Mg3Lu4Al [P4/mmm], on the lattice of Mg3Sc4Al by GGA-PBEsol -> elastic tensor component C$_{33}$ 85.98 GPa, elastic tensor component C$_{44}$ 75.89 GPa, Poisson's ratio (Hill) 0.293, isotropic aggregate V$_{P}$ 3.921 km s⁻¹, shear sound speed (polycrystalline) 2.121 km s⁻¹, Θ$_{D}$ (elastic) 253.2 K
ordered In$_{0.875}$Ga$_{0.125}$As$_{0.5}$P$_{0.5}$ [Pm] by sX-LDA -> calculated smallest direct gap 0.422 eV
phenacite-type germanium nitride, sheared by +1.2% between the [1$\bar{1}$00] and [11$\bar{2}$0] axes by HSE06 (remark: doubtful: two programs disagree under PBEsol) -> hole effective mass (harmonic mean over directions) 6.339 m₀
BaEuCu$_{2}$Se$_{2}$F$_{2}$ [P4mm], -1% (001) biaxial strain by HSE06 -> total magnetic moment per atom 0.9 Bohr magnetons per atom
ZnBr$_{2}$ (zinc bromide) [I$\bar{4}$2d] by QSGW -> calculated band gap 6.5 eV
yttrium silver selenide (Y$_{5}$AgSe$_{8}$) [I$\bar{4}$] by vdW-DF2 (remark: doubtful) -> hole effective mass (harmonic mean over directions) 1.520 m₀
intermetallic RuIrCuZn [F$\bar{4}$3m] by r²SCAN -> calculated band gap 0.0 eV
magnesium cadmium mercury sulfide (MgCdHg$_{4}$S$_{6}$) [Cm], uniaxial strain ε = +0.8% along [100] by HSE06 -> maximum first-shell bond length around sulfur 2.578 Å, mean lateral strain ε$_{lat}$ -0.281 %
Sc$_{6}$AsP$_{2}$Sb$_{3}$ [C2/m], -0.5% (010) biaxial strain by GGA-PBEsol -> density of electronic states g(E) within roughly 0.4 eV on either side of the Fermi level 0.271 states/eV per atom, ΔE vs. the undeformed cell 0.491 meV atom⁻¹, mean in-plane stress σ$_{∥}$ (positive = tensile) -0.761 GPa
WAs$_{2}$ (tungsten diarsenide) [Pa$\bar{3}$] by WC (remark: doubtful: it includes the strain energy of another functional's geometry) -> formation energy 0.6 eV/atom
barium indium oxide (Ba$_{3}$In$_{2}$O$_{6}$) [I4/mmm], uniaxial strain ε = -1.5% along [100] by GGA-PBEsol -> conduction-band effective mass 0.31 m₀
VMn2Ge [P4/mmm], on the lattice of VMn2Si by TM -> total magnetic moment per atom 0.2 Bohr magnetons per atom
KAlZr2O6 [Pmmm] by SevenNet-l3i5+D3(BJ) (machine-learned potential) (remark: without LO-TO splitting) -> ω$_{max}$(Γ) 895 1/cm
Ba$_{4}$SbTe$_{2}$I [I4/mmm] by SG4 -> calculated band gap 0.5 eV
Kr [Fm-3m], +2% biaxial strain in the (111) plane by rVV10 -> calculated smallest direct gap 6.704 eV [experiment: unstrained Kr (solid, Fm-3m): band gap 11.61 eV]
TlSnBi [I4mm] by HSE06 -> density of electronic states g(E) within roughly 0.2 eV on either side of the Fermi level 0.503 states/eV per atom, average electron speed at the Fermi level 10.57 10⁵ m/s
ordered CdAl$_{1.5}$Ga$_{0.5}$Te$_{4}$ [C2], at the lattice parameters of Mg$_{2}$Al$_{3}$GaTe$_{8}$ by r²SCAN -> hole effective mass (harmonic mean over directions) 0.355 m₀
Hf3NbCN2 [Imm2], +0.5% uniaxial strain along [001] by SOGGA11 -> density of electronic states g(E) within roughly 0.2 eV on either side of the Fermi level 0.418 states/eV per atom, ΔE vs. the undeformed cell 0.307 meV atom⁻¹, stress along the uniaxial loading direction (positive for tension) 1.851 GPa
Pt (platinum) [R$\bar{3}$m] by HISS+SOC -> average volume per atom 15 Å^3/atom [experiment: Pt (Fm-3m): volume 15.08 Å³/atom (diffraction)]
ZrAg2Ga [Fm-3m] by SOGGA -> formation energy -0.2 eV/atom
magnesium cadmium zinc selenide (MgCdZn$_{4}$Se$_{6}$) [Cm] by HSE06 -> average volume per atom 25 Å^3/atom
intermetallic Pt$_{3}$AgNi$_{4}$ [P2/m] by r²SCAN -> total magnetic moment per atom 0.5 Bohr magnetons per atom
gold tantalum fluoride (AuTaF$_{6}$) [P4$_{2}$/mcm] by r2SCAN0+SOC -> average volume per atom 15 Å^3/atom
Y$_{2}$C$_{3}$N$_{6}$ [R$\bar{3}$c], +3.6% (0001) biaxial strain by HSE06 -> average volume per atom 17 Å^3/atom
In$_{5}$GaN$_{5}$As [P3m1] by HSE06 -> calculated band gap 0.0 eV
nickel aluminum boride (NiAl$_{2}$B$_{2}$) [P4/mbm] by GGA-PBEsol (remark: without LO-TO splitting) -> ω$_{max}$(Γ) 804 1/cm
tantalum cobalt silicide (TaCoSi) [Pnma] by LDA -> density of electronic states g(E) within roughly 0.4 eV on either side of the Fermi level 0.452 states/eV per atom
InGaMgO4 [R3m], +0.8% biaxial strain in the (0001) plane by revTPSS (remark: doubtful) -> hole effective mass (harmonic mean over directions) 2.863 m₀
bismuth copper silver oxide (Bi$_{2}$CuAgO$_{4}$) [P$\bar{6}$m2] by r²SCAN -> bulk modulus B$_{0}$ 104 GPa
Cu$_{3}$TaSe$_{4}$ (copper tantalum selenide) [I$\bar{4}$2m] by PET-OMat-S (machine-learned potential) -> bulk modulus B$_{0}$ 65 GPa
intermetallic MnRu$_{2}$In$_{3}$ [P4/mmm] by GGA-PBEsol -> formation energy 0.1 eV/atom
CrHfF6 [I4/mmm], spins ferromagnetic by r²SCAN -> average volume per atom 17 Å^3/atom